TiNb<sub>2</sub>CN<sub>2</sub> (I4mm); PET-OMAD-S (machine-learned potential); V/N: 10 Å³/atom
ScIrRhAl (I-4m2); PBEsol; DOS within ~0.4 eV of E<sub>F</sub>: 0.219 states/eV per atom; highest phonon frequency at q = 0 for the cell used in the calculation: 347.9 cm⁻¹
In<sub>3</sub>Ga<sub>2</sub>N<sub>5</sub> (R3m); PET-OMat-S (machine-learned potential); ΔH<sub>f</sub>: -0.1 eV/atom
ScMnGe (P-62m); PBEsol; DOS within ~0.4 eV of E<sub>F</sub>: 0.633 states/eV per atom; spin polarization around the Fermi energy: -24.32 %; largest atomic spin magnetic moment: 2.221 Bohr magnetons
MgZr<sub>4</sub>Zn (P4/mmm); BEEF-vdW; ΔH<sub>f</sub>: -0.1 eV/atom
TaV2C2 (R-3m), on the lattice of HfV2C2; PBEsol; lowest zone-center optical phonon frequency (negative if imaginary): 160.3 cm⁻¹
BaHfSbP (Cm); HSE06; theoretical energy gap: 0.0 eV
FeAl (iron monoaluminide) (Imma), at p = 2 GPa; HSE06 (remark: doubtful: it relaxed to a cell whose proportions differ from the given one's by over 8%); V/N: 13 Å³/atom; vs experimental value: FeAl (Pm-3m) at ambient pressure: volume 12.32 Å³/atom (diffraction)